We ran PBE0 on CdI2-type anhydrous magnesium chloride and found that its theoretical band gap is 7.69 eV. Experiment gives MgCl2 (R-3m) a band gap of 9.2 eV.

When the (010) surface plane of monoclinic Pb₃S₅Sn₂ [C2/m, #12] (8.8 Å thick film) is calculated with DFT (LDA), the theoretical band gap is 0.44 eV.

We ran PW91 on the (111) surface plane of Pd (palladium) (9.1 Å thick film) and found that its theoretical band gap is 0.00 eV. Experimentally, bulk Pd (Fm-3m) has a band gap of 0 eV (a metal, no gap).

We ran hybrid DFT (HSE06) on chalcopyrite LiGaTe2 [I-42d] and found that its theoretical band gap is 2.52 eV. Experiment gives it a band gap of 2.31 eV (chalcopyrite).

When alpha-quartz silicon(IV) oxide is calculated with HSE06@PBE, the theoretical band gap is 7.67 eV. In the lab, it shows a band gap of 9.0 eV (quartz, approximate).

When trigonal AsIn₂P [P3m1, #156] is calculated with optB86b-vdW (remark: doubtful: the gap is so narrow that the bands may be crossed or inverted), the theoretical band gap is 0.07 eV.

We ran SCAN on B2PN [P-4m2] and found that its theoretical band gap is 0.72 eV.

When the (112̄0) surface plane of trigonal AlN₃ScY [P3m1, #156] (7.9 Å thick film) is calculated with DFT-PBE, the theoretical band gap is 0.71 eV.

When a 2D form of monoclinic S₄Se₂Sn₃ [C2/m, #12] (2-layer) is calculated with HSE06@PBE, the theoretical band gap is 1.55 eV.

When the (112̄0) surface plane of rhombohedral AgBi₂CoY₂ [R3m, #160] (9.3 Å thick film) is calculated with DFT-PBEsol (remark: doubtful: the gap is so narrow that the bands may be crossed or inverted), the theoretical band gap is 0.11 eV.

We ran rev-vdW-DF2 on monoclinic NbSe₈W₃ [Pm, #6] and found that its theoretical band gap is 0.00 eV.

We ran hybrid DFT (HSE06) on hexagonal BN (boron nitride) [P6̄m2, #187] and found that its theoretical band gap is 5.62 eV. In experiments on it, the optical gap is 6.04 eV (deep-UV cryogenic micro-photoluminescence of the exciton).

When the (010) surface plane of monoclinic C₄HfNb₂Ti [C2/m, #12] (6.3 Å thick film) is calculated with optB88-vdW, the theoretical band gap is 0.00 eV.

We ran hybrid DFT (HSE06) on rhombohedral Ga₃H₂P₃ [R3m, #160] and found that its theoretical band gap is 2.26 eV.

When monoclinic SSe₂Sn₂Te [P2/m, #10] is calculated with PBEsol+D3(BJ), the theoretical band gap is 0.00 eV.

We ran hybrid DFT (HSE06) on rhombohedral BiSbSnTe₄ [R3̄m, #166] and found that its theoretical band gap is 0.64 eV.

When hexagonal cadmium monosulfide is calculated with HSE06@PBE, the theoretical band gap is 2.11 eV. In experiments on it, the band gap is 2.42 eV (wurtzite, at Γ).

When the (100) surface plane of C54 titanium disilicide (3.6 Å thick film) is calculated with optB88-vdW, the theoretical band gap is 0.00 eV. Experiment gives bulk TiSi2 (face-centred orthorhombic, Fddd) a band gap of 0 eV (a metal, no gap).

When a sheet of 2H-WS2 [P63/mmc] (2 layers) is calculated with HSE06@PBE, the theoretical band gap is 1.97 eV. Measurements on WS2 (P63/mmc) find an optical gap of 2.14 eV (monolayer, 298 K, direct).

When the (101̄0) surface plane of 2H-carborundum (13.3-Å-thick slab passivated with hydrogen) is calculated with PBEsol+D3, the theoretical band gap is 2.46 eV. In experiments on bulk SiC (2H, P63mc), the band gap is 3.2 eV.

We ran DFT-PBE on the (112̄0) surface plane of rhombohedral Al₅As₃PSb [R3m, #160] (8.1 Å thick film) and found that its theoretical band gap is 0.92 eV.

When a 2D form of monoclinic Mo₃S₄SeTe [Cm, #8] (3-layer) is calculated with r2SCAN+rVV10, the theoretical band gap is 0.52 eV.

When the (010) surface plane of monoclinic GeSi [Cm, #8] (7.9-Å-thick slab passivated with hydrogen) is calculated with PBE0@PBE, the theoretical band gap is 2.49 eV. When Si0.5Ge0.5 (alloy, amorphous) is measured, the optical gap is 1.45 eV (film, hydrogenated a-Si,Ge:H, about 50 at.% Ge, glow discharge, Tauc plot).

When monoclinic MoS₂Se₂W [Cm, #8] is calculated with optB86b-vdW, the theoretical band gap is 0.87 eV. In the lab, MoS2Se2W (alloy, P63/mmc) shows an optical gap of 1.74 eV (nanostructure, UV-Vis absorbance).